Benchmark for Th2CoB10 (Pbam)

Volume
- lab: 10.16 Å³/atom (diffraction)
- calculated, r²SCAN: 10.1 Å³/atom